Crystal; Space group; System; Method; Result; experiment
tetragonal PdNiGe; No. 129; -; r2SCAN; minimum optical phonon frequency ω_min at the Γ point (imaginary modes negative) 99.83 1/cm; -
WSSe; P-3m1; -2.4% biaxial strain in the (0001) plane, other dimensions held; DD-r2SCANH; theoretical Eg 1.34 eV; WSSe (P3m1): optical gap = 1.84 eV (film, 1 layer, photoluminescence band centre)